First-principles data

chalcopyrite lithium gallium telluride by r2SCAN+rVV10 -> calculated smallest direct band-gap energy Eg,dir 2.23 eV, calculated Eg (with SOC) 1.80 eV [experiment: band gap = 2.31 eV (chalcopyrite), band gap = 2.41 eV]
sodium metathioborate (space group R-3c) by r²SCAN -> calculated smallest direct band-gap energy Eg,dir 2.84 eV
BiIn2Te4 (space group P4/nnc) by r2SCAN+rVV10 -> calculated smallest direct band-gap energy Eg,dir 1.28 eV, calculated Eg (with SOC) 0.99 eV
RbBa2(N3)5 (space group P2/c) by r²SCAN -> calculated smallest direct band-gap energy Eg,dir 4.35 eV
Cr(BF4)2 (space group C2/c) by r2SCAN+U -> calculated smallest direct band-gap energy Eg,dir 2.19 eV
tungsten trioxide (space group Im-3) by r²SCAN -> calculated smallest direct band-gap energy Eg,dir 1.28 eV, calculated Eg (with SOC) 1.09 eV [experiment: WO3 (P21/c): smallest direct gap = 3.5 eV (direct optical gap, photoelectrochemical), band gap = 2.75 eV (crystalline)]
KLiMnO2 (space group C2/m) by r2SCAN+U -> calculated smallest direct band-gap energy Eg,dir 2.46 eV
ordered MgTe0.75Se0.25 (space group R3m) by r2SCAN+rVV10 -> calculated smallest direct band-gap energy Eg,dir 2.57 eV, calculated Eg (with SOC) 2.31 eV
Ag3(SO4)F (space group P-43m) by r²SCAN -> calculated smallest direct band-gap energy Eg,dir 2.27 eV
Cd4BeS5 (space group I-4) by r²SCAN -> calculated smallest direct band-gap energy Eg,dir 2.04 eV
potassium uranate (space group I4/mmm) by r²SCAN -> calculated smallest direct band-gap energy Eg,dir 2.30 eV, calculated Eg (with SOC) 1.67 eV
Li2SO4·H2O (space group P2_1) by r²SCAN -> calculated smallest direct band-gap energy Eg,dir 6.48 eV
Eu2Mg3H10 (space group C2/m) by r²SCAN -> calculated smallest direct band-gap energy Eg,dir 0.63 eV
Sr2RhNbO6 (space group Fm-3m) by r²SCAN -> calculated smallest direct band-gap energy Eg,dir 1.56 eV
ordered Mg0.5Zn0.5Se (space group Pna2_1) by r2SCAN+rVV10 -> calculated smallest direct band-gap energy Eg,dir 2.65 eV
NH4V(NH3)O(PO4) (space group P2_1) by r2SCAN+U+rVV10 -> calculated smallest direct band-gap energy Eg,dir 2.56 eV
Mg2Cd3Se5 (space group I-4m2) by r2SCAN+rVV10 -> calculated smallest direct band-gap energy Eg,dir 1.78 eV
spinel CdCr2S4 (space group Fd-3m) by r²SCAN -> calculated smallest direct band-gap energy Eg,dir 1.43 eV
Ba2CdAs2 (space group Cmc21) by r2SCAN+rVV10 -> calculated smallest direct band-gap energy Eg,dir 0.78 eV
Ba2ZnZrS5 (space group Cmc2_1) by r2SCAN+rVV10 -> calculated smallest direct band-gap energy Eg,dir 1.28 eV
FeSbSe (space group P2_1/c) by r²SCAN -> calculated smallest direct band-gap energy Eg,dir 0.77 eV, calculated Eg (with SOC) 0.70 eV
Ni4Nb2O9 (space group Pbcn) by r2SCAN+U -> calculated smallest direct band-gap energy Eg,dir 2.89 eV
K2CoV2O7 (space group P-42_1m) by r2SCAN+U -> calculated smallest direct band-gap energy Eg,dir 2.78 eV
double perovskite Ba2ScNbO6 by r²SCAN -> calculated smallest direct band-gap energy Eg,dir 3.22 eV
Ho2CdS4 spinel by r2SCAN+rVV10 (remark: 4f levels left out) -> calculated smallest direct band-gap energy Eg,dir 1.50 eV
Ce2SeF4 (space group R-3m) by r2SCAN+U -> calculated smallest direct band-gap energy Eg,dir 1.94 eV
AgInSiS4 (space group I-4) by r²SCAN -> calculated smallest direct band-gap energy Eg,dir 2.58 eV
RbAlO2 (space group Fd-3m) by r²SCAN -> calculated smallest direct band-gap energy Eg,dir 4.26 eV
BiAsO4 (space group P21/c) by r²SCAN -> calculated smallest direct band-gap energy Eg,dir 4.09 eV, calculated Eg (with SOC) 3.47 eV
TiGe2O6 (space group C2/c) by r²SCAN -> calculated smallest direct band-gap energy Eg,dir 3.87 eV
Ba3Mn2RuO9 (space group R3m) by r2SCAN+U -> calculated smallest direct band-gap energy Eg,dir 0.49 eV
CdBeSe2 (space group I-42d) by r²SCAN -> calculated smallest direct band-gap energy Eg,dir 2.33 eV